DFT results

GGA-PBEsol run on Ag3GeS4 [Pmn2_1], uniaxial strain ε = +2% along [001] finished: optical reflectance for 589 nm light = 19.62 %, RI at 589 nm = 2.531, extinction coefficient k at 589 nm = 0.357, RI at 193 nm = 2.206, extinction coefficient k at 193 nm = 1.568
BEEF-vdW run on HfTiAg10 [I4/mmm], +1% strain along the [001] axis, no transverse cell relaxation finished: electronic density of states near the Fermi level (within about 0.4 eV) = 0.587 states/eV per atom
PET-MAD-S 1.6 (machine-learned potential) run on Ti5Ir [C2/m] finished: ΔHf = -0.41 eV/atom
PET-OMat-S (machine-learned potential) run on TaS2 [Fmm2], started as Cmm2 (remark: doubtful: it includes the strain energy of another functional's geometry) finished: ΔHf = -1.05 eV/atom [experiment: TaS2 (P63/mmc): formation enthalpy -354 kJ/mol (powder, Kubaschewski's thermochemical tables)]
LDA+SOC run on MgMnZn2N [P4/mmm] (remark: not the ground state) finished: net magnetization = 0.43 μB per atom
vdW-DF2 run on Na4Ga3Ge [Pmm2] (remark: doubtful: it includes the strain energy of another functional's geometry) finished: ΔHf = -0.14 eV/atom
r²SCAN run on LaTiTaO6 [P-31c] finished: atomic volume = 13.5 Å^3/atom
GGA-PBEsol run on Co2PdCu2 [C2/m] finished: D_calc = 9.976 g/cc, average distance from each atom to its closest neighbor = 2.467 Å, cell length a = 8.371 Å, b-axis lattice constant = 2.568 Å, lattice constant c = 6.264 Å, conventional unit-cell parameter β = 119.7 deg
r²SCAN run on MnRuGe [P6_3/mmc] (remark: doubtful) finished: orbital part of the moment on the most strongly magnetic element = 0.011 Bohr magnetons
GGA-PBEsol run on Pb3Te2Br2 [C2/m], biaxial ε∥ = -1.5%, (001) plane finished: median of the optical transition energies = 2.850 eV, E_strain = 2.904 meV atom⁻¹, average in-plane stress (tensile positive) = -0.816 GPa
r²SCAN run on Au5Zn4Al [P4/mmm] finished: electronic density of states near the Fermi level (within about 0.2 eV) = 0.220 states/eV per atom
PET-MAD-S 1.6 (machine-learned potential) run on HfIr6Sn [Cmmm], Cmmm-ordered finished: modulus of rigidity (Hill average) = 146.4 GPa, Young's modulus E in the Hill approximation = 368.4 GPa, highest Γ-point phonon frequency of the simulation cell = 200.8 cm-1, configurational energy (P4/mmm ordering taken as zero) = 6.073 meV atom⁻¹, Poisson's ratio (Hill) = 0.258, aggregate compressional wave velocity VP = 4.791 km s⁻¹